First-principles data

* HfSe2, atomically thin sheet: HSE06@PBE calculated direct band gap 2.400 eV
* NiSi (space group Pmmn), P = 8 GPa: PET-OMAD-S (machine-learned potential) mean atomic volume 10.9 Å³/atom [observed: NiSi (Pnma) at ambient pressure: volume = 12.15 Å³/atom (diffraction)]